Crystal & Space group & System & Functional & Remark & Result & measured \\
\hline
RbAuS & - & (100)-oriented film, ca. 10 Å thick & DFT (PBE) & - & electron affinity χ 2.22 eV & - \\
γ-CuTi-type ZrAg & - & (1 0 0) surface, 3.4 Å thick & DFT (PBEsol) & - & γ$_{surf}$ 1.77 J/m2 & - \\
InGaAsSb & No. 156 & neutral Ga vacancy defect (next to 4 As), relative to the pure elements, supercell of 32 atoms & DFT (PBE) & - & defect formation energy 2.54 eV & - \\
B1 zirconium mononitride & - & Mo atom occupying a Zr lattice site, sublattice concentration 1/16 & r2SCAN meta-GGA & - & density of states within about 0.4 eV of the Fermi energy 0.316 states/eV per atom & - \\
YTiSi & No. 129 & (1 0 0) surface, 10.1 Å thick & DFT (PBE) & - & density of states within about 0.2 eV of the Fermi energy 0.927 states/eV per atom; spin polarization near the Fermi level -1.59 %; highest spin magnetic moment among all atomic sites 0.400 Bohr magnetons & - \\
GeO2 & P1 & - & MACE-MPA-0 (machine-learned potential) & - & E$_f$ -1.76 eV per atom & GeO2 (hexagonal, P3121): formation enthalpy = -132.2 kcal/mol (298 K) \\
Sn$_2$Ge$_5$Si$_5$ & No. 1 & - & DFT (PBEsol) & - & lattice parameter along the a axis 4.040 angstrom; b-axis length 8.116 angstrom; lattice parameter c 9.029 angstrom & - \\
Ba2SrTi3O9 & Pm & neutral Ti-on-Ba antisite (site 2 of 2), 30-atom cell & r²SCAN+D3(BJ)-ATM & doubtful: the moment doesn't fit the electron count, so bands are partly filled on this k-mesh & total spin magnetic moment of the cell 1.875 Bohr magnetons; highest spin magnetic moment among all atomic sites 0.785 Bohr magnetons & - \\
CrB-type calcium monosilicide & - & (0 0 1) surface, 15.6 Å thick & r2SCAN meta-GGA & - & density of states within about 0.2 eV of the Fermi energy 0.208 states/eV per atom & - \\
TaWMoS$_6$ & No. 8 & - & r²SCAN+rVV10 & - & mean atomic volume 18.4 Å3/atom & - \\
TiTaRu$_2$ & No. 225 & - & LDA (VWN) & doubtful & density of states within about 0.2 eV of the Fermi energy 0.898 states/eV per atom & - \\
γ-HMnO$_2$ & - & neutral O vacancy defect (4-fold site), relative to the pure elements, supercell of 32 atoms & r2SCAN meta-GGA & - & defect formation energy 3.85 eV & - \\
LaYTe$_6$ & No. 38 & nanosheet, 2L & DFT-LDA & - & density of states within about 0.2 eV of the Fermi energy 0.244 states/eV per atom & - \\
C54 titanium disilicide & - & (0 0 1) surface, 8.6 Å thick & DFT (PBE) & - & γ$_{surf}$ 1.92 J/m2 & - \\
Al$_2$CTe & No. 160 & (11-20) surface, 5.4 Å thick & DFT (PBE) & - & ionisation energy 4.36 eV & - \\
Cd$_2$SSe & No. 115 & neutral antisite S on the Se sublattice, referenced to the elemental phases, 32 atoms per supercell, biaxial ε$_∥$ = +3% in (001) & DFT (PBEsol) & - & defect formation energy -0.12 eV & - \\
PtNiGeSi & No. 31 & (1 0 0) surface, 5.3 Å thick & DFT (PBE) & - & WF 4.43 eV & - \\
pyrite-type silicon diphosphide & No. 205 & - & MS2 & - & calculated E$_g$ 0.00 eV & SiP2 (Pnma): optical gap = 2.06 eV (5.5 K, A-exciton photoluminescence) \\
SiGe & No. 44 & (0 1 0) surface, H-terminated 3.9 Å slab & DFT (PBE) & - & calculated E$_g$ 2.07 eV & Si0.5Ge0.5 (alloy, amorphous): optical gap = 1.45 eV (film, hydrogenated a-Si,Ge:H, about 50 at.% Ge, glow discharge, Tauc plot) \\
Cu$_2$Hf$_3$Zr & No. 8 & - & DFT (PBEsol) & - & mean atomic volume 18.4 Å3/atom & - \\
Al3InPAs3 & Pm & - & DFT (PBEsol) & - & highest Gamma-point phonon wavenumber of the calculated cell 393.1 cm^-1; formation energy referenced to the Pm phases of In$_4$PAs$_3$ and Al$_4$PAs$_3$ 13.63 meV/atom & - \\
InGaAlBSb$_4$ & No. 8 & Ge atom occupying a Ga lattice site, sublattice concentration 1/4 & DFT (PBE) & - & density of states within about 0.4 eV of the Fermi energy 0.154 states/eV per atom & - \\
silver aluminium telluride (AgAlTe$_2$) & No. 122 & (1 1 0) surface, 11.0 Å thick & HSE06@PBE & - & ionisation energy 5.87 eV & - \\
dibarium nitride (Ba$_2$N) & No. 166 & (11-20) surface, 3.9 Å thick & DFT-LDA & - & γ$_{surf}$ 0.53 J/m2 & - \\